Fe2AlO4 spinel: calculated and measured properties

### Lattice constant a
| source | value | notes |
|---|---|---|
| PBEsol | 8.259 Å | calculated |
| experiment | 8.31 Å | powder XRD |